Simulation summary

C4H6Cl10Si4 (P-1, no. 2) by LDA -> mean atomic volume 16 Å^3/atom [measured: volume = 18.94 Å³/atom (293 K, diffraction)]
cesium potassium rubidium oxide Cs3KRb2O6 (Imm2, no. 44), biaxially strained by +1.2% in the (001) plane by PBEsol -> mean atomic volume 24 Å^3/atom
B2InNSb2 (P3m1, no. 156) by LDA (remark: without LO-TO splitting) -> ω_max(Γ) 898 cm^-1
Ge3OTi4 (Cmmm, no. 65) by PBEsol -> formation enthalpy -0.9 eV atom⁻¹
BaNiO3 (P63mc), +2.25% biaxial strain in the (0001) plane, other dimensions held by PBEsol -> average in-plane stress (tensile positive) 4.325 GPa
SrPtP6 (C2/m) by PBEsol -> formation enthalpy -0.5 eV atom⁻¹
Co-Pt-Ni compound Co4PtNi3 (C2/m, no. 12) by PBEsol -> magnetic moment 1.2 μ_B/atom
hafnium iridium germanide Hf2IrGe2 (P4/mbm, no. 127) by MACE-MPA-0 (machine-learned potential) -> single-crystal elastic constant C44 101.8 GPa, Poisson's ratio (Hill) 0.299, longitudinal sound speed in the polycrystalline material 4.503 km s⁻¹, transverse sound velocity vt of the polycrystalline aggregate 2.409 km s⁻¹, Debye temperature from elastic constants 310.2 K
Ag4O4STe (P2_13, no. 198), under 10 GPa pressure by HSE06 -> calculated E_gap 2.2 eV
Mg-Nb-Au compound Mg3NbAu4 (P4/mmm, no. 123) by r2SCAN -> mean atomic volume 17 Å^3/atom
cesium scandium fluoride Cs3ScF6 (Fm-3m, no. 225) by PBEsol -> calculated Eg (direct) 6.433 eV
Sr2Pt4Ga3Al (P-4m2), +2% uniaxial strain along [001], other dimensions held by r2SCAN -> average nearest-neighbor distance 2.705 Å, minimum distance from Al to its nearest neighbors 2.564 Å, maximum first-shell Al–neighbour separation r_max 2.564 Å
LuGa2Al2 (I4/mmm) by r2SCAN -> density of states within about 0.2 eV of the Fermi energy 0.376 states/eV per atom
Ti-Co-Cu compound TiCo4Cu (F-43m, no. 216) by WC (remark: doubtful) -> magnetic moment 0.6 μ_B/atom
niobium molybdenum carbide Nb4Mo2C3 (P3m1, no. 156) by LDA -> density of states within about 0.2 eV of the Fermi energy 0.444 states/eV per atom
C2N2Se2Sn (P-1, no. 2), under 1 GPa pressure by DSH -> calculated Eg (direct) 3.356 eV